Calculated properties

With EAM (force field), we obtain for monoclinic AgPtAu in C2/c a volume of 15.8 Å³/atom.
Calculations on FeB-type TiSi in Pnma with DFT-PBE yield a volume of 14.9 Å³/atom.
Calculations on hexagonal HfMoN$_{2}$ in P-6m2 with DFT-r2SCAN yield a volume of 10.9 Å³/atom.
Calculations on monoclinic ordered In$_{0.5}$Ga$_{0.25}$Al$_{0.25}$As$_{0.75}$P$_{0.25}$ in Cm with PET-OMAD-S (machine-learned potential) yield a volume of 24.7 Å³/atom.
With DFT-PBE, we obtain for monoclinic In$_{4}$GaAlP$_{6}$ in Pm a volume of 24.4 Å³/atom.
With SevenNet-0 (machine-learned potential), we obtain for L12 PdPt$_{3}$ a volume of 15.6 Å³/atom.
Calculations on rhombohedral ordered LiTa$_{0.5}$Nb$_{0.5}$O$_{3}$ in R3 with DFT-PBEsol yield a volume of 10.5 Å³/atom.
With DFT-PBEsol, we obtain for tetragonal Mn$_{2}$CoNi in P4/mmm a volume of 11.5 Å³/atom.
Calculations on cubic ordered Sn$_{0.25}$Si$_{0.75}$C in P-43m with LAK yield a volume of 11.8 Å³/atom.
Calculations on rhombohedral CdCl$_{2}$ in R-3m with PBE+D3(BJ) yield a volume of 24.9 Å³/atom. When it is measured, the volume is 24.94 Å³/atom (diffraction).
With DFT-r2SCAN, we obtain for Si2N2O in Cmc21 a volume of 11.9 Å³/atom. In the lab, Si2N2O (Cmc21) shows a volume of 11.81 Å³/atom (diffraction).
With rVV10, we obtain for trigonal Sn$_{2}$SbGaTe$_{5}$ in P3m1 a volume of 32.3 Å³/atom.
Calculations on TaSiC2 in P63mc with PET-OMat-S (machine-learned potential) yield a volume of 12.4 Å³/atom.
Calculations on monoclinic ordered Al$_{0.5}$In$_{0.5}$GaZnO$_{4}$ in C2/m with DFT-PBE yield a volume of 11.3 Å³/atom.
Calculations on orthorhombic HfVSi$_{4}$ in Amm2 with DFT-PBE yield a volume of 14.8 Å³/atom.
With SevenNet-l3i5 (machine-learned potential), we obtain for hexagonal LaPt$_{5}$ in P6/mmm a volume of 19.1 Å³/atom. Experiment gives it a volume of 18.42 Å³/atom (diffraction).